Task: estimate the HSE06@PBE result for a neutral S vacancy (site 3 of 7) in Hf2Pt2S7Se [P1] (24-atom cell).
Answer: calculated largest gap near E_F 1.163 eV and calculated electronic gap between occupied and empty levels 1.163 eV

Task: estimate the PBE+D3 result for a substitutional Bi impurity at the Se site (Bi_Se) in ordered InTe0.25Se0.25S0.5 [P3m1, #156] (substituted fraction x = 1/4).
Answer: calculated largest gap near E_F 0.218 eV and calculated electronic gap between occupied and empty levels 0.000 eV

Task: estimate the GFN1-xTB (tight binding) result for SnSi5C6 [P3m1, #156].
Answer: calculated largest gap near E_F 1.842 eV and calculated electronic gap between occupied and empty levels 1.842 eV

Q: What does r²SCAN+rVV10 give for ordered GaP0.2As0.8 [Cm, #8]?
A: The calculated largest gap near E_F is 1.133 eV and the calculated electronic gap between occupied and empty levels is 1.133 eV.
When GaP0.2As0.8 (alloy, F-43m) is measured, the band gap is 1.65 eV (300 K, direct, electroreflectance).

Q: What does r²SCAN+D4 give for a neutral Cu interstitial defect (Cu_i) in BiSb5Se3Te6 [Cm, #8] (calculated in a cell of 45 atoms)?
A: The calculated largest gap near E_F is 0.232 eV and the calculated electronic gap between occupied and empty levels is 0.000 eV.

Task: estimate the PBE0@PBE result for a neutral Se-on-Te antisite (next to 2 Bi and 4 Sb) in a sheet of BiSbSe2Te (20-atom cell).
Answer: calculated largest gap near E_F 1.624 eV and calculated electronic gap between occupied and empty levels 1.624 eV

Task: estimate the PBEsol result for Bi substituting for Hg in CdHgZn2Se2S2 [Pm] (1 in 4).
Answer: calculated largest gap near E_F 0.774 eV and calculated electronic gap between occupied and empty levels 0.000 eV

Task: estimate the HSEsol result for a substitutional Ta impurity at the Zr site (Ta_Zr) (site 1 of 2) in ordered Hf0.25Zr0.75O2 [I-42m, #121] (substituted fraction x = 1/12).
Answer: calculated largest gap near E_F 4.227 eV, calculated electronic gap between occupied and empty levels 1.061 eV and net spin magnetisation per cell 1 Bohr magnetons

Task: estimate the HSE06@PBE result for a neutral Se monovacancy (V_Se) (site 1 of 4) in SnSSe [P3m1, #156] (calculated in a cell of 36 atoms).
Answer: calculated largest gap near E_F 0.905 eV and calculated electronic gap between occupied and empty levels 0.905 eV
As measured, SnSSe (alloy, P-3m1) has a band gap of 1.59 eV (nanostructure, diffuse reflectance).

Q: What does PBEsol+D3 give for ordered In0.4Ga0.2Al0.4P [Cm, #8]?
A: The calculated largest gap near E_F is 1.114 eV and the calculated electronic gap between occupied and empty levels is 1.114 eV.

Task: estimate the rev-vdW-DF2 result for ordered SnS1.25Se0.75 [P1, #1].
Answer: calculated largest gap near E_F 0.574 eV and calculated electronic gap between occupied and empty levels 0.574 eV
In experiments on SnS1.25Se0.75 (alloy, P-3m1), the optical gap is 1.71 eV (300 K, piezoreflectance).

Task: estimate the PBEsol result for ordered Ge1.5Si1.5N4 [Cc, #9].
Answer: calculated largest gap near E_F 3.428 eV and calculated electronic gap between occupied and empty levels 3.428 eV

Q: What does HSE06 give for a neutral Te monovacancy (V_Te) (3-fold site) in ordered Sb2S1.5Te1.5 [P-1, #2] (calculated in a cell of 30 atoms)?
A: The calculated largest gap near E_F is 0.460 eV and the calculated electronic gap between occupied and empty levels is 0.460 eV.

Task: estimate the LAK result for a substitutional Sb impurity at the Ge site (Sb_Ge) in MgGeN2 (magnesium germanium nitride) [P3m1, #156] (1 in every 9, with -0.5% equibiaxial strain parallel to (0001) in the ordered crystal's frame) (remark: doubtful).
Answer: calculated largest gap near E_F 0.523 eV
Experiment gives MgGeN2 (Pna21) a band gap of 4.28 eV (film, optical transmittance).

Q: What does r2SCAN give for a neutral Ba monovacancy (V_Ba) in rocksalt barium sulphide (calculated in a cell of 32 atoms)?
A: The calculated largest gap near E_F is 2.551 eV and the calculated electronic gap between occupied and empty levels is 0.000 eV.
As measured, undoped BaS (NaCl structure, Fm-3m) has a band gap of 3.81 eV (2 K, indirect, X-Gamma).

Task: estimate the PW91 result for ordered Ge0.5Si2.5N4 [I-4, #82].
Answer: calculated largest gap near E_F 3.689 eV and calculated electronic gap between occupied and empty levels 3.689 eV

Q: What does PBE give for a substitutional In impurity at the Zn site (In_Zn) in ordered Cd0.5Zn0.5Te [P-4m2, #115] (-2% equibiaxial strain parallel to (001), In doping level 12.5%) (remark: doubtful: the moment doesn't fit the electron count, so bands are partly filled on this k-mesh)?
A: The calculated largest gap near E_F is 0.495 eV and the calculated electronic gap between occupied and empty levels is 0.000 eV.

Q: What does HSE06@PBE give for a neutral Ga-on-In antisite (site 3 of 5) in In5GaP6 [P3m1] (36-atom cell)?
A: The calculated largest gap near E_F is 1.024 eV and the calculated electronic gap between occupied and empty levels is 1.024 eV.

Q: What does PBE give for a neutral Sn monovacancy (V_Sn) in ordered Ge0.5Sn0.5O2 [P21/c, #14] (calculated in a cell of 36 atoms)?
A: The calculated largest gap near E_F is 0.790 eV and the calculated electronic gap between occupied and empty levels is 0.000 eV.

Q: What does PBEsol give for MgGaAlO4 [Imma]?
A: The calculated largest gap near E_F is 3.897 eV and the calculated electronic gap between occupied and empty levels is 3.897 eV.

Q: What does HSE06@PBE give for a substitutional Hg impurity at the Al site (Hg_Al) (site 2 of 2) in CdAl4O7 [C2/c, #15] (6.25% Hg doping)?
A: The calculated largest gap near E_F is 3.005 eV, the calculated electronic gap between occupied and empty levels is 1.273 eV, the net spin magnetisation per cell is 1 Bohr magnetons and the maximum local spin moment is 0.184 Bohr magnetons.

Q: What does PBE+rVV10L give for a substitutional Nb impurity at the Sn site (Nb_Sn) (site 1 of 2) in ordered Mg0.5Cd0.5SnO3 [R3, #146] (substituted fraction x = 1/8)?
A: The calculated largest gap near E_F is 1.920 eV and the calculated electronic gap between occupied and empty levels is 0.000 eV.

Task: estimate the HSEsol result for a neutral Te interstitial in Pb2SeTe [R-3m] (28-atom cell).
Answer: calculated largest gap near E_F 0.785 eV and calculated electronic gap between occupied and empty levels 0.785 eV
When undoped PbSe0.5Te0.5 (alloy, Fm-3m) is measured, the band gap is 0.3 eV (300 K, optical gap).

Task: estimate the HSE06@PBE result for N substituting for O in rutile GeO2 [P42/mnm] (under -2% of biaxial strain in the (001) plane, 1 in 16) (remark: doubtful).
Answer: calculated largest gap near E_F 2.742 eV
As measured, undoped GeO2 (rutile, P42/mnm) has a band gap of 4.68 eV.